Simulation summary

As measured, CuCr2Se4 (Fd-3m) has a saturation moment per atom of 0.68 μB (5 K, magnetometry). DFT-LDA gives spinel CuCr2Se4 a net magnetization of 0.7 μ_B/atom.
HSE06 hybrid DFT predicts that monoclinic W2Co3Pt4 (110) (space group C2/m) (10.3 Å film) has a net magnetization of 0.5 μ_B/atom.
r2SCAN+rVV10 predicts that the (100) surface of Co4Ni5 (space group I4/mmm) (11.0 Å film) has a net magnetization of 1.3 μ_B/atom.
DFT (PBEsol) predicts that the (100) surface of Co2PtNi8 (space group C2/m) (18.4 Å film) has a net magnetization of 0.8 μ_B/atom.
DFT (PBEsol) gives a thin (10-11)-oriented layer of Co2PdNi2 (about 9 Å thick (on the ordered crystal's own axes), with Cu for the outermost Pd) a net magnetization of 1.0 μ_B/atom.
HISS gives the (100) surface of In2MnTeO8 (space group Cmmm) (9.9 Å film) a net magnetization of 0.1 μ_B/atom.
HSE06 hybrid DFT gives trigonal YCr2O6 (11-20) (space group P-31m) (9.8 Å film) a net magnetization of 0.3 μ_B/atom.
HISS gives rhombohedral KCrSeTe (11-20) (space group R3m) (3.9 Å film) a net magnetization of 0.8 μ_B/atom.
DFT-LDA gives monoclinic MnNiS4 (space group C2/m) a net magnetization of 0.4 μ_B/atom.
DFT (PBEsol) predicts that tetragonal EuRu2Si2 (space group I4/mmm) has a net magnetization of 1.4 μ_B/atom.
DFT (PBEsol) predicts that monoclinic VSn2O6 (space group C2/m) has a net magnetization of 0.1 μ_B/atom.
TM gives cubic Rb3MoSe4 (space group I-43m) a net magnetization of 0.1 μ_B/atom.
rev-vdW-DF2 predicts that a sheet of H2CoO2 (space group P-3m1) (4 layers) has a net magnetization of 0.6 μ_B/atom.
PBEsol+SOC predicts that tetragonal RhCo4Ga5 (110) (space group P4/mmm) (4.1 Å film) has a net magnetization of 0.3 μ_B/atom.
HSE06 hybrid DFT gives monoclinic Ni7Zn3 (010) (space group C2/m) (5.4 Å film) (remark: doubtful: the cells may be in different spin or electronic states, so their differences needn't come from the stated change) a net magnetization of 0.6 μ_B/atom.
r2SCAN meta-GGA predicts that monoclinic Fe2Pt2Pd5 (space group C2/m) has a net magnetization of 1.0 μ_B/atom.
DFT (PBEsol) predicts that orthorhombic trimanganese silicide (100) (space group Pmmn) (8.2 Å film) (remark: doubtful) has a net magnetization of 0.2 μ_B/atom.
DFT-LDA gives tetragonal Fe2Pd3Au (110) (space group P4/mmm) (7.7 Å film) a net magnetization of 1.2 μ_B/atom.
r2SCAN meta-GGA predicts that the (100) surface of ZnVO3 (space group Pnma) (7.7 Å film) has a net magnetization of 0.2 μ_B/atom.
DFT (PBEsol) gives tetragonal Co5Pt4 (100) (space group I4/mmm) (7.8 Å film) a net magnetization of 1.2 μ_B/atom.
DFT (PBEsol) gives the (101) surface of Mg4Sc5Ni (space group P4/mmm) (12.6 Å film) (remark: doubtful) a net magnetization of 0.1 μ_B/atom.
vdW-DF-cx+U+SOC predicts that tetragonal TmNi2P2 (100) (space group I4/mmm) (3.8 Å film) (remark: doubtful: the run may have ended in a false, metastable or unconverged electronic or spin state) has a net magnetization of 0.1 μ_B/atom.
PBEsol+U gives the (001) surface of MgEr2 (space group I4/mmm) (6.6 Å film) a net magnetization of 2.1 μ_B/atom.
r2SCAN meta-GGA predicts that tetragonal Ir2CoZn (100) (space group I-4m2) (3.7 Å film) has a net magnetization of 0.4 μ_B/atom.
r2SCAN meta-GGA gives monoclinic VSn2PtS8 (space group Cm) a net magnetization of 0.1 μ_B/atom.
r2SCAN meta-GGA predicts that trigonal CoNiCu6 (11-20) (space group P3m1) (3.7 Å film) has a net magnetization of 0.3 μ_B/atom.
HSE06 hybrid DFT gives rhombohedral NaTbS2 (11-20) (space group R-3m) (4.0 Å film) a net magnetization of 1.5 μ_B/atom.
r2SCAN meta-GGA gives tetragonal V4Fe5Ga (110) (space group P4/mmm) (4.0 Å film) (remark: doubtful) a net magnetization of 0.3 μ_B/atom.
DFT (PBEsol) predicts that orthorhombic Mn6Co5Ge (space group Cmmm) has a net magnetization of 2.1 μ_B/atom.
HISS gives SrCoTeO5 (space group C2/c) a net magnetization of 0.4 μ_B/atom.
r2SCAN meta-GGA predicts that monoclinic Rh5PtNi2 (space group Cm) has a net magnetization of 0.6 μ_B/atom.
r2SCAN+SOC gives CoSi (space group R-3m) a net magnetization of 0.4 μ_B/atom.